Sc2InN3 (C2/m), ordering with C2/m symmetry, 44% of pairs unlike; DFT-PBEsol; unit-cell edge length a 10.56 Å; lattice constant b 3.221 Å; c-axis lattice parameter 9.077 Å; D_calc 5.859 g/cm3; ⟨d_NN⟩ 2.230 Å; conventional-cell β 115.0 °
Bi3AlO6 (R3); SevenNet-0 (machine-learned potential) (remark: without LO-TO splitting); highest optical phonon frequency at Γ 595 cm^-1
WMo (R-3m); PET-OMat-S (machine-learned potential); mean atomic volume 16 Å3/atom
KO3Br (R3m), +2.4% uniaxial strain parallel to [1-100]; DFT-PBE; static k value 7; vs experiment: unstrained KO3Br (R3m): static permittivity 7.3 (295 K, dielectric measurement at 2 MHz)
PtWSe2Te2 (Pm); r²SCAN+rVV10; mean atomic volume 24 Å3/atom
PbSnAs2 (R3m), +1.6% biaxial strain in the (0001) plane, other dimensions held; DFT-r2SCAN (remark: doubtful: the k-points may have missed a band edge, or a crossing of bands); calculated direct band gap 0.366 eV
Si7C (Amm2), -1.2% (001) biaxial strain; DFT-r2SCAN; unit-cell edge length a 3.600 Å; lattice constant b 7.267 Å; c-axis lattice parameter 10.49 Å; D_calc 2.526 g/cm3; ⟨d_NN⟩ 2.133 Å; d_min(Si–first shell) 1.986 Å
EuMg2Sb2 (P-3m1), pressure: 6 GPa; DFT-r2SCAN (remark: doubtful); density of states within about 0.2 eV of the Fermi energy 0.216 states/eV per atom; spin polarization P close to the Fermi level 95.48 %
Na2Si2O5 (Ccc2), +0.5% biaxial strain in the (001) plane; DFT-r2SCAN; mean atomic volume 14 Å3/atom; vs experiment: unstrained Na2Si2O5 (P21/c): volume 12.80 Å³/atom (diffraction)
CdZnSeTe (P3m1), -1% (0001) biaxial strain; DFT-PBE; calculated bandgap energy 0.0 eV
Ba3SrMn4O12 (P-3m1); DFT-HSE06 (remark: not the ground state); maximum local spin moment 3.021 μB
lithium metathioborate (P3m1), +2% uniaxial strain parallel to [0001]; DFT (LDA); hole eff. mass (directional harmonic avg.) 0.865 m₀; elastic strain energy 2.037 meV/atom; tension-positive uniaxial stress 2.374 GPa
Sr2CaWO6 (Fm-3m); vdW-DF-cx; mean atomic volume 14 Å3/atom; vs experiment: Sr2CaWO6 (P21/c): volume 13.84 Å³/atom (293 K, diffraction)
In3GaP4 (Amm2), -1.5% (001) biaxial strain; GLLB-SC; conduction-band effective mass 0.11 m₀
MnZnOS (P3m1), -2.25% uniaxial strain parallel to [0001]; PBE+U; maximum local spin moment 4.511 μB
Sn2PbSeTe2 (P3m1); DFT-PBE; mean atomic volume 32 Å3/atom
tantalum tetratelluride (P4/mcc); DFT-PBE; mean atomic volume 30 Å3/atom; vs experiment: TaTe4 (P4cc): volume 28.89 Å³/atom (diffraction)
3R-molybdenum(IV) selenide (R3m); optB88-vdW; conduction-band effective mass 0.68 m₀; vs experiment: MoSe2 (P63/mmc): electron mass 0.8 m_e (monolayer)
HfSc3N4 (Pm-3m); PET-OMAD-S (machine-learned potential); mean atomic volume 11 Å3/atom
L10 PdNi (P4/mmm); DFT-r2SCAN; mean atomic volume 13 Å3/atom
CdZnF4 (I41/amd); HSE06@PBE; calculated bandgap energy 5.0 eV
rock-salt LiCl (Fm-3m); GLLB-SC; conduction-band effective mass 0.49 m₀
CeRhCd2In3 (P-4m2); DFT-PBE; density of states within about 0.2 eV of the Fermi energy 1.259 states/eV per atom; spin polarization P close to the Fermi level 56.79 %; maximum local spin moment 0.550 μB
Cs2Sn2Cl3Br3 (Pmm2); DFT-r2SCAN; mean atomic volume 38 Å3/atom
chalcopyrite zinc germanium diphosphide (I-42d), +1% uniaxial strain parallel to [001]; optB88-vdW; calculated direct band gap 1.001 eV; vs experiment: unstrained ZnGeP2 (I-42d): smallest direct gap 2.34 eV (300 K, reflectance spectra)
alpha-GaPO4 (P3121); CHGNet 0.3.0 (machine-learned potential); mean atomic volume 14 Å3/atom; vs experiment: volume 12.60 Å³/atom (173 K, diffraction)
Pb3Hg3Zn2Se8 (Cmm2); DFT (LDA) (remark: doubtful); conduction-band effective mass 0.26 m₀
In (I4/mmm); SCAN; density of states within about 0.2 eV of the Fermi energy 0.422 states/eV per atom; ⟨v_F⟩ 15.84 10⁵ m/s
SnZn3O4 (C2/m); SevenNet-l3i5 (machine-learned potential) (remark: without LO-TO splitting); highest optical phonon frequency at Γ 447 cm^-1
cubic potassium hexabromotellurate(IV); GLLB-SC; conduction-band effective mass 0.44 m₀
titanium(IV) oxide-II, -2% uniaxial strain parallel to [010]; DFT-PBE; calculated bandgap energy 2.5 eV; vs experiment: TiO2 (Pbcn): band gap 3.18 eV (powder, nanostructure, valence-loss EELS and UV-VIS diffuse reflectance)
Zn4S3Se (Pm); rSCAN; calculated direct band gap 2.369 eV